Computed values

| Formula | Space group | Case | Functional | Remark | Result | experimental value |
|---|---|---|---|---|---|---|
| Mg2LaPt2 | I4/mmm | - | PBEsol | without LO-TO splitting | ω_max(Γ) 331 cm⁻¹ | - |
| Sr4Bi2O(100) | I4mm | 9.9 Å slab | r2SCAN | - | electron affinity χ 2.36 eV | - |
| Mg5In(100) | Amm2 | 6.5 Å slab | r²SCAN+SOC | - | electronic density of states near the Fermi level (within about 0.2 eV) 0.522 states/eV per atom | - |
| TaNi2Te3 | P21/m | isolated sheet, layer number N = 1 | HSE06+D3(BJ) | - | electronic density of states near the Fermi level (within about 0.2 eV) 0.241 states/eV per atom | - |
| VBr2I | Cmcm | sulfur substituting for bromine, 1 out of 16 | r²SCAN+D3(BJ) | - | ⟨d_NN⟩ (dopant site, 2-fold coordination) 2.232 angstrom | - |
| Pt2Pd9Ag | P4/mmm | - | PBEsol | - | electronic density of states near the Fermi level (within about 0.4 eV) 1.510 states/eV per atom | - |
| MgTl2MnF6 | Fm-3m | Cl substituting for F, 1 in 18 | r²SCAN+rVV10 | - | ΔE_sub 2.63 eV | - |
| cubic CaSiO3 perovskite | Pm-3m | Pd substituting for Ca, 12.5% Pd | HSE06 | - | cell spin magnetic moment 2 Bohr magnetons; maximum local spin moment 1.532 Bohr magnetons | - |
| ScRu2P2 | I4/mmm | - | HISS | - | calculated E_g 0.00 eV | - |
| ScHfNi | Pnma | (001) surface, 11.4 Å film | r2SCAN | - | vacuum work function 3.01 eV | - |
| CaMgAu4In2 | R-3m | - | HSE06 | - | electronic density of states near the Fermi level (within about 0.2 eV) 0.271 states/eV per atom | - |
| VNi2Si3 | R3m | germanium substituting for silicon (site 2 of 3), 1 out of 12 | GAM | - | electronic density of states near the Fermi level (within about 0.4 eV) 0.551 states/eV per atom | - |
| Cs2PtP2 | C2/c | selenium substituting for phosphorus, 1 out of 12 | SOGGA11 | doubtful: it includes the strain energy of another functional's geometry | ΔE_sub -0.06 eV | - |
| ordered In0.75Ga0.25P | Pm | arsenic substituting for phosphorus (site 3 of 4), 1 out of 16 | LDA | - | calculated largest E_g near the Fermi energy 0.374 eV; calculated energy of the lowest unoccupied state relative to the highest occupied state 0.374 eV | In0.75Ga0.25P (P63mc): band gap = 1.6 eV (nanostructure, 10 K, photoluminescence assigned to band-to-band emission) |
| Na2Fe2OSe2(100) | I4/mmm | 4.0 Å slab | HSE06 | - | ionisation energy 4.19 eV | - |
| Sr3Cu2Ga7 | C2/m | - | HSE06 | - | calculated E_g 0.00 eV | - |